C4H14Br4N2Pb (P-1): calculated and measured properties

Volume
- calculated, r2SCAN+rVV10: 12.93 Å³/atom
- expt.: 13.11 Å³/atom (173 K, diffraction)